CaRuCoSi2 (I-4m2) was studied in LDA, where its density of electronic states g(E) within roughly 0.2 eV on either side of the Fermi level equals 0.545 states/eV per atom.

Hf3TaBi2P2 (P3m1) was studied in HSE06, where its density of electronic states g(E) within roughly 0.2 eV on either side of the Fermi level equals 0.265 states/eV per atom.

In2SiBi2 (C2/m) was studied in LDA (remark: doubtful), where its density of electronic states g(E) within roughly 0.2 eV on either side of the Fermi level equals 0.511 states/eV per atom.

Within BLYP, CuMnAs (P4/nmm) (ε_biax = -3% in the (001) plane, all other strains zero) (remark: not the ground state) is found to have a density of electronic states g(E) within roughly 0.2 eV on either side of the Fermi level of 0.709 states/eV per atom, a spin polarization ratio near the Fermi energy of -17.38 % and a maximum atom-resolved spin moment of 2.186 Bohr magnetons. As measured, CuMnAs (tetragonal Cu2Sb type, P4/nmm) has an ordered moment of 3.6 μB (film, for Mn, 300 K, neutron diffraction).